When monoclinic silicon sesquitelluride (Si2Te3) (C2/c) is calculated with AMSET without the carriers' screening of phonons (r²SCAN's bands fitted to HSE06's, with spin-orbit coupling), the Seebeck coefficient with 10¹⁹ electrons per cm³ at 900 K by AMSET is -553 μV/K and the rate at which polar phonons scatter electrons in the pure crystal at 900 K is 108.0 per ps.
When orthorhombic Cu2Ge3Y2 (Cmcm) is calculated with r2SCAN, the shear modulus is 68 GPa and the Young's modulus is 167 GPa.
When sulvanite-type Cu3VTe4 (P-43m) is calculated with r2SCAN, the density is 6.06 g/cm³, the energy above competing phases is -49 meV/atom and the cohesive energy is 3.48 eV/atom.
When cubic Ag3CuI4 (P-43m) is calculated with DD-r²SCANH with spin-orbit coupling, the theoretical band gap is 2.79 eV.
When monoclinic O4ScY (Cm) (temperature: 300) is calculated with Boltzmann equation in r²SCAN, the mean lattice thermal conductivity in r2SCAN at 300 K is 12.2 W/(m K), the lattice thermal conductivity in its worst direction at 300 K by the Boltzmann equation in r2SCAN is 11.20 W/(m K), the ratio of the best direction's lattice thermal conductivity to the worst's at 300 K by the Boltzmann equation in r2SCAN is 1.22, the mean width of the phonons, as a share of their frequency, at 300 K by the Boltzmann equation in r2SCAN is 1.53 % and the share of the lattice thermal conductivity that is tunnelling between modes at 300 K by the Boltzmann equation in r2SCAN is 1.82 %.
When the (0001) face of rhombohedral Be2C3Si2 (R3m) is calculated with r2SCAN (remark: may be polar), the surface energy is 2.64 J/m².
When Li2Pd2H3 (Cmmm) is calculated with r2SCAN, the density is 6.27 g/cm³, the energy above competing phases is 12 meV/atom, the cohesive energy is 3.01 eV/atom and the states at Fermi level is 0.13 per eV per atom.
When Lu2PdSi3 (P63/mmc) is calculated with r²SCAN, with a core hole, the mean Pd 3d5/2 binding energy with a core hole is 337.56 eV and the range of the Pd 3d5/2 binding energies over the sites is 0.00 eV.
We ran linear response in r²SCAN on Zr3Al (Pm-3n) (spin-orbit: if heavy) and found that its electron-phonon coupling λ in r2SCAN, with any correction for spin-orbit coupling is 0.73.
We ran HSE06 on CaHgO2 (R-3m) and found that its theoretical band gap is 3.84 eV.
We ran r2SCAN on rutile PtO2 (P42/mnm) and found that its formation energy is -0.59 eV per atom. Measurements on PtO2 (phase not stated) find a formation enthalpy of -134 kJ/mol (298 K).
When AgMg2InTe4 (I-42m) is calculated with r²SCAN+rVV10, the volume is 33.6 Å³ per atom.
When tetragonal Co2OsSi4 (I4_1/a) is calculated with r2SCAN, the volume is 12.9 Å³ per atom.
When pyrochlore yttrium digermanate (Fd-3m) (temperature: 300) is calculated with r2SCAN, the lattice thermal conductivity in its best direction at 300 K by the Boltzmann equation in r2SCAN is 7.79 W/(m K), the mean lattice thermal conductivity with one isotope of each element at 300 K by the Boltzmann equation in r2SCAN is 7.83 W/(m K), the share of the heat-carrying phonons' scattering that is by four-phonon collisions at 300 K by the Boltzmann equation in r2SCAN is 6.6 %, the free path beyond which half of the heat is carried at 300 K by the Boltzmann equation in r2SCAN is 57.8 nm, the lattice thermal conductivity along a at 300 K by the Boltzmann equation in r2SCAN is 7.79 W/(m K) and the lattice thermal conductivity along b at 300 K by the Boltzmann equation in r2SCAN is 7.79 W/(m K).
We ran r2SCAN on trigonal Ba2C6F5Sr (P3m1) and found that its least plasma energy over polarisations is 0.02 eV, its ratio of the second-greatest to the greatest of the three principal plasma energies is 1, its share of sunlight that a flat surface absorbs is 57 %, its transmittance of daylight through a film 10 nm thick is 98 %, its plasmonic quality −ε1/ε2 at 633 nm is 0.00 and its reflectance at 633 nm is 53 %.
We ran r2SCAN on orthorhombic N10Ta3V5 (Cmcm) and found that its formation energy is -1.22 eV per atom.
We ran PBEsol on rhombohedral Ba3Ge2La2Se4 (R-3m) and found that its bulk modulus is 52 GPa.
When trigonal CoFe3Si4 (P3) is calculated with r²SCAN, harmonic, the lowest optical phonon at Γ (negative if imaginary) by r2SCAN is -187 cm⁻¹, the highest phonon at Γ without the LO shift by r2SCAN is 469 cm⁻¹, the lowest phonon among the waves that double the cell (negative if imaginary) by r2SCAN is -197 cm⁻¹, the most imaginary phonon (negative, or 0 if there is none) by r2SCAN is -197 cm⁻¹ and the top of the phonon spectrum by r2SCAN is 475 cm⁻¹.
When BaMnO3 (P63cm) is calculated with HSE06, the largest atomic moment is 2.55 μB, the magnetisation is 0.00 T and the lead of parallel spins over the best other order is -107 meV per magnetic atom. As measured, it has an ordered moment of 1.31 μB (for Mn, at 1.7 K, by neutron diffraction, on a powder).
We ran r2SCAN on orthorhombic Sc3Se4 (Cmmm) and found that its phonon-limited resistivity at 300 K along the best direction in r2SCAN, with any correction for spin-orbit coupling is 27.19 μΩ cm.
When hexagonal AgAl5 (P6_3/mmc) is calculated with r2SCAN, the volume is 16.2 Å³ per atom.
We ran r²SCAN, with independent particles on tetragonal divanadium hydride (V2H) (P4_2/mnm) and found that its film's extinction coefficient k at 365 nm is 3.91 and its film's refractive index n at 365 nm is 3.04.
We ran r2SCAN on rhombohedral Mo3Pd4 (R-3) and found that its density is 11.18 g/cm³, its energy above competing phases is 106 meV/atom, its cohesive energy is 4.72 eV/atom and its states at Fermi level is 1.04 per eV per atom.
When orthorhombic B2Li2Na2O5 (Cmcm) is calculated with r2SCAN, the magnetic moment is 0.00 μB per atom.